Simulation summary

When ZrMoCN (space group P3) is calculated with DFT (r2SCAN), the a-axis lattice constant is 5.350 Å and the c lattice constant is 5.904 Å.
We ran DFT (r2SCAN) on the point defect Au(Ti) in L12 Pd3Ti (1 in 8) (remark: doubtful) and found that its density of electronic states g(E) within roughly 0.4 eV on either side of the Fermi level is 0.367 states/eV per atom.
When F substituting for O (site 5 of 12) in RbHSeO4 (space group P1) (8.33% F) is calculated with WC (remark: doubtful: the run may have ended in a false, metastable or unconverged electronic or spin state), the total spin moment ms of the cell is 0.200 μ_B and the largest atomic spin magnetic moment is 0.022 μ_B.
In experiments on TlK (Cmce), the formation enthalpy is -13.5 kcal/mol (298 K). We ran r²SCAN-L on TlK (space group P6_3/mmc, No. 194) (remark: doubtful: it includes the strain energy of another functional's geometry) and found that its formation enthalpy is -0.09 eV atom⁻¹.
When CoHgS2 (space group R-3m, No. 166) is calculated with hybrid DFT (HSE06), the calculated band-gap energy is 0.00 eV.
We ran MACE-MPA-0 (machine-learned potential) on the point defect V(Se)^0 (site 5 of 5) in Sn2Hf3Se5Te5 (space group P1, No. 1) (30-atom cell, from the pure elements) (remark: doubtful: it includes the strain energy of another functional's geometry) and found that its E_form is 2.78 eV.
When the (0 0 1) surface of MoW8Nb2 (space group C2/m, No. 12) (13.7 Å film) is calculated with hybrid DFT (HSE06), the electron work function is 3.87 eV.
We ran MVS on the (110) surface of ScAg4 (space group I4/m) (9.2 Å film) and found that its density of electronic states g(E) within roughly 0.2 eV on either side of the Fermi level is 0.598 states/eV per atom.
When Zn2Cd3S3Te2 (space group I-4m2, No. 119) is calculated with Stillinger-Weber (force field), the G_VRH is 31.30 GPa, the Young's modulus E in the Hill approximation is 80.82 GPa, the C11 is 109.3 GPa, the C12 is 37.63 GPa, the C13 is 48.15 GPa and the C33 is 94.39 GPa.
We ran HSEsol on the (1 0 0) surface of ordered FrBr0.8I0.2 (space group Immm, No. 71) (5.2 Å film) and found that its E_vac − E_VBM is 5.86 eV.
When Cu5RuTi6 (space group Cm, No. 8) is calculated with DFT (r2SCAN), the a-axis lattice constant is 4.371 Å, the cell length b is 13.15 Å and the c lattice constant is 5.952 Å.
We ran DFT-PBEsol on the point defect Co(Ru) in Ni7Ru (space group Fm-3m, No. 225) (1 in 4) and found that its substitution energy is -0.50 eV.
We ran HISS on the (1 1 0) surface of NiCoFe3 (space group P4mm, No. 99) (6.9 Å film) (remark: doubtful: it includes the strain energy of another functional's geometry) and found that its specific surface energy is 1.31 J m⁻².
When the point defect Li(Ag) (4-fold site) in Al2Ag2La (space group Cmme, No. 67) (1 in 12) is calculated with DFT-PBEsol, the substitution energy is 0.51 eV.
When the (11-20) surface of IrCr (space group P-6m2, No. 187) (4.0 Å film) is calculated with r²SCAN+rVV10, the largest atomic spin magnetic moment is 3.917 μ_B.
When the (1 0 1) surface of RuHf2 (space group P4/mmm, No. 123) (12.3 Å film) is calculated with hybrid DFT (HSE06), the density of electronic states g(E) within roughly 0.2 eV on either side of the Fermi level is 0.548 states/eV per atom.
We ran B1WC on the point defect V(Te)^0 (site 4 of 5) in ordered Mg0.2Hg0.8Te (space group R3m, No. 160) (40-atom cell) and found that its calculated width of the largest electronic gap close to EF is 0.732 eV and its calculated energy gap between occupied and unoccupied states is 0.732 eV.
We ran DFT (r2SCAN) on Cl substituting for O in β-PbO2 (space group P42/mnm) (1 in 16) and found that its a-axis lattice constant is 5.080 Å, its c lattice constant is 3.475 Å, its mean dopant–neighbour distance over the 3 closest atoms is 2.606 Å and its relative change in volume per atom is 5.293 %.
Experiment gives Ir2DySi2 (I4/mmm) a = 4.029, c = 9.856 Å. We ran DFT-PBEsol on Ir2DySi2 (space group I4/mmm, No. 139) and found that its a-axis lattice constant is 4.041 Å and its c lattice constant is 9.895 Å.
When the point defect V(Ge)^0 (site 6 of 6) in Sn4Ge3 (space group P1, No. 1) (28-atom cell, Sn-rich) is calculated with vdW-DF2 (remark: doubtful: it includes the strain energy of another functional's geometry), the E_form is 0.34 eV.
We ran PBEsol+D3(BJ) on RbTe (space group P-62m, No. 189) and found that its calculated band-gap energy is 0.46 eV.
We ran DFT (r2SCAN) on Mo14VHf (space group Cmmm, No. 65) and found that its density of electronic states g(E) within roughly 0.4 eV on either side of the Fermi level is 0.533 states/eV per atom.
We ran DFT-PBEsol on the point defect Hf(Ca) in IrLaCa (space group Pnma, No. 62) (1 in 8) and found that its density of electronic states g(E) within roughly 0.4 eV on either side of the Fermi level is 0.705 states/eV per atom.
We ran MS-PBEl on the (110) surface of MoIr2Al (space group P4/mmm) (8.0 Å film) and found that its calculated band-gap energy is 0.00 eV.
We ran PET-OMat-S (machine-learned potential) on Fe5Ta4Sc (space group P4/mmm, No. 123) and found that its lowest zone-centre optic mode frequency (negative when imaginary) is 45.73 1/cm.
When the point defect W(Ta) in Ta2Ba3O8 (space group R-3m, No. 166) (1 in 4) is calculated with HSE12, the calculated width of the largest electronic gap close to EF is 5.557 eV, the calculated energy gap between occupied and unoccupied states is 0.000 eV, the total spin moment ms of the cell is 1 μ_B and the largest atomic spin magnetic moment is 0.709 μ_B.
We ran DFT-PBEsol on the (11-20) surface of LaTlSSe (space group R3m) (6.4 Å film) and found that its specific surface energy is 0.68 J m⁻².
When the (11-20) surface of Ru (space group R-3m, No. 166) (4.0 Å film) is calculated with DFT (r2SCAN), the mean nearest-neighbor separation is 2.481 Å, the extent of the slab's atomic coordinates along the surface normal is 2.463 Å and the smallest interatomic separation is 2.402 Å.
When the (100) surface of Rb2CrCl4 (space group I4/mmm) (7.4 Å film) is calculated with HSE12s, the EA is 2.22 eV.
When Al2TeSeS3 (space group Cm, No. 8) is calculated with HSE06+D3(BJ), the directionally averaged hole effective mass (harmonic mean) is 0.311 m0.
When a neutral Kr interstitial in Zr2CuAs4 (space group P-4m2) (28-atom cell, from the pure elements) is calculated with hybrid DFT (HSE06) (remark: doubtful: it includes the strain energy of another functional's geometry), the E_form is 6.38 eV.
We ran hybrid DFT (HSE06) on the point defect As(S) (next to 2 Ca and 4 Sn) in Sn3CaS4 (space group Cmmm, No. 65) (1 in 16) (remark: doubtful: it includes the strain energy of another functional's geometry) and found that its substitution energy is 1.26 eV.